First-principles data

1. Hf2ZrCuN [P4/mmm]: r2SCAN meta-GGA bulk resistivity × MFP, c direction 14.40 10⁻¹⁶ Ω m²
2. tetragonal Au2YMg [P4/mmm]: r2SCAN meta-GGA mean atomic volume 20.4 Å³/atom
3. rhombohedral Ga5N2As2Sb [R3m]: DFT (PBEsol) calculated energy gap 0.00 eV
4. K2LiSb [F-43m]: vdW-DF-cx calculated minimum direct band gap 1.199 eV
5. Mg6HfO8 [Fm-3m]: HSE06 hybrid DFT elastic stiffness constant C44 124.2 GPa, Poisson's ratio (Voigt–Reuss–Hill average) 0.213, longitudinal sound speed in the polycrystalline material 7.476 km/s, isotropic aggregate VS 4.512 km/s, Debye temperature derived from elastic moduli 678.9 K
6. AuPd3 [I4/mmm]: r2SCAN meta-GGA product of resistivity and electron mean free path in the ab plane 7.875 10⁻¹⁶ Ω m², bulk resistivity × MFP, c direction 8.200 10⁻¹⁶ Ω m²
7. cubic AgPd2Sb [Fm-3m]: HSE06 hybrid DFT mean atomic volume 17.0 Å³/atom
8. trigonal Cd4Zn2SeTe5 [P3m1]: r2SCAN meta-GGA (remark: without LO-TO splitting) top zone-centre optical mode 216 1/cm
9. orthorhombic SnZrO4 [Cmmm], under 8 GPa pressure: r2SCAN meta-GGA calculated minimum direct band gap 3.076 eV
10. CoAl5 [P4/mmm]: rMS-RPBEl mean atomic volume 14.9 Å³/atom
11. rock-salt ZrC [Fm-3m], (110)-plane biaxial strain: +3%, cell clamped out of plane: HSE06 hybrid DFT calculated energy gap 0.00 eV
12. rhombohedral AlTe [R-3m], ε_biax = +0.75% in the (0001) plane: r2SCAN+D3(BJ) mean atomic volume 31.7 Å³/atom
13. orthorhombic TlAl2Ir3Mn3Ta3 [Imm2]: r2SCAN meta-GGA calculated minimum direct band gap 0.642 eV
14. ScMoSnN [P-3m1]: r2SCAN+SOC E_f -0.73 eV per atom
15. rhombohedral Ga6InP5As2 [R3m]: GFN1-xTB (tight binding) mean atomic volume 23.1 Å³/atom
16. MnCo2Ge [Fm-3m], +1.6% uniaxial strain along [111], other dimensions held: LAK density of states within about 0.2 eV of the Fermi energy 0.388 states/eV per atom, Fermi-surface average of vF 5.007 10⁵ m/s, spin polarization near the Fermi level 30.43 %, maximum local spin moment 3.323 μB [observed: unstrained MnCo2Ge (Fm-3m): ordered moment = 3.25 μB (for Mn, XMCD)]